Computed values

According to DFT-HSE06, a sheet of ScBiSb2Se6 (remark: doubtful) has an ionization potential of 6.2 eV.
According to PET-MAD-S 1.6 (machine-learned potential), In2GaAl3Sb6 (Cm) has a shear modulus (VRH average) of 24.46 GPa, a modulus of elasticity (Hill average) of 62.57 GPa, a Poisson's ratio (Hill) of 0.279 and an empirical-model Hv of 3.693 GPa.
At the DFT-PBE level, the In_Cd defect (site 2 of 2) in MgCdZnS3 (P3m1) (substitution level 1/6) shows a lattice parameter a of 4.020 Å, a lattice constant c of 19.92 Å, a doped-site bond distance d_avg, averaged over the 4 nearest neighbours of 2.587 Å and an atomic volume change ΔΩ/Ω0 of 1.062 %.
At the DFT-r2SCAN level, the neutral Vac_Si defect (next to 2 C) in Si3C (P-4m2) (32-atom simulation cell) (remark: doubtful: the result may have an error that comes from the set-up or the analysis) shows a mean radial displacement of the defect's first coordination shell (positive outward) of 0.341 Å.
At the DFT-r2SCAN level, the neutral Au_Cu defect in L12 Cu3Au (copper-rich, 32 atoms/cell) shows a formation energy E_f of 0.4 eV.
At the vdW-DF-C09 level, a sheet of MoSeTe (P63mc) (4 layers) (remark: doubtful) shows an electron work function of 3.5 eV.
At the DFT-PBEsol level, Hg4Te3S (P-43m) shows a V/N of 32 Å³ per atom.
At the DFT (LDA) level, a sheet of MoReS4 (C2/m) (layer count 1) (remark: doubtful: it includes the strain energy of another functional's geometry) shows a ΔHf of -0.8 eV per atom.
According to DFT (LDA), the Sn_As defect (site 3 of 3) in In6PAs5 (P2) (substitution level 1/10) has a lattice parameter a of 6.005 Å, a unit cell dimension b of 6.021 Å, a lattice constant c of 9.611 Å, a doped-site bond distance d_avg, averaged over the 4 nearest neighbours of 2.731 Å and an atomic volume change ΔΩ/Ω0 of 1.718 %.
According to vdW-DF-C09, the Cl_Br defect in InBr (Cmcm) (substitution level 1/12) has a theoretical widest gap in the density of states around EF of 0.959 eV and a theoretical E_gap (HOMO-LUMO) of 0.959 eV. Experiment gives InBr (Cmcm) a band gap of 2.13 eV (an indirect exciton gap, at 2 K, by wavelength-modulated absorption, on a single crystal).
According to HSE06@PBE, a (11-20)-oriented surface of ordered Ga0.5Al0.5N (P3m1) (slab thickness = 9.4 Å) has a theoretical minimum direct band gap of 3.719 eV.
At the PET-OMat-S+D3(BJ) (machine-learned potential) level, 3R-MoS2 (R3m) shows a V/N of 17 Å³ per atom. In experiments on it, the volume is 17.68 Å³/atom (diffraction).
At the DFT-r2SCAN level, Br substituting for Te (next to 3 Pt) in PtPdTe4 (P-3m1) (1 in 16) shows a DOS within ~0.4 eV of EF of 0.428 states/eV per atom.
According to SevenNet-l3i5 (machine-learned potential), the O_N defect in rocksalt ZrN (Fm-3m) (substitution level 1/16) has a substitutional energy of -1.5 eV.
According to DFT-HSE06, a sheet of Bi2TaNbSe8 (remark: doubtful: it includes the strain energy of another functional's geometry) has an alloy formation energy referenced to the corresponding BiTaSe4 and BiNbSe4 sheets of -0.535 meV/atom.
According to DFT-PBE, a (10-11)-oriented surface of Bi-I (slab thickness = 7.5 Å) has an average nearest-neighbor distance ⟨dNN⟩ of 3.123 Å, a distance between the top and bottom atomic planes of the slab of 5.530 Å and a min. internuclear distance of 3.123 Å.
According to DFT-PBE, the neutral Vac_Al defect (next to 4 P) in ordered AlP0.5As0.5 (R3m) (32-atom simulation cell, with respect to the elemental phases) (remark: doubtful: the cell, or its vacuum, may be too small for this result) has a formation energy E_f of 3.9 eV.
According to DFT (LDA), a (1 1 1)-oriented surface of bcc Fe (slab thickness = 5.6 Å) (remark: doubtful: it includes the strain energy of another functional's geometry) has an E_surf of 3.5 J/m2. Experimentally, Fe (Im-3m) has a mean surface energy of 2.17 J/m².
According to WC, a (0 1 0)-oriented surface of NbW (Cmmm) (slab thickness = 9.0 Å) has an electron work function of 4.7 eV.
According to DFT-PBEsol, LiSc (P4/nmm) has a lattice parameter a of 3.164 Å, a lattice constant c of 17.58 Å, a calculated density of 1.959 g/cm³, an average nearest-neighbor distance ⟨dNN⟩ of 3.085 Å and a min. internuclear distance of 3.007 Å.
According to DFT-PBEsol, a (1 0 0)-oriented surface of Hf3Ge2 (P4/mbm) (slab thickness = 3.5 Å) has an E_surf of 2.4 J/m2.
According to DFT-PBE, a (0 1 0)-oriented surface of AgCuGeSe3 (Cm) (slab thickness = 6.2 Å) has an average nearest-neighbor distance ⟨dNN⟩ of 2.405 Å, a distance between the top and bottom atomic planes of the slab of 4.806 Å and a min. internuclear distance of 2.329 Å.
At the PET-MAD-S 1.6 (machine-learned potential) level, a (1 0 1)-oriented surface of CaCdF4 (P4/mmm) (slab thickness = 6.4 Å) shows an E_surf of 0.5 J/m2.
According to DFT-r2SCAN, Ta2BP (R-3m) has a DOS within ~0.2 eV of EF of 0.357 states/eV per atom and an average vF of 4.693 10⁵ m/s.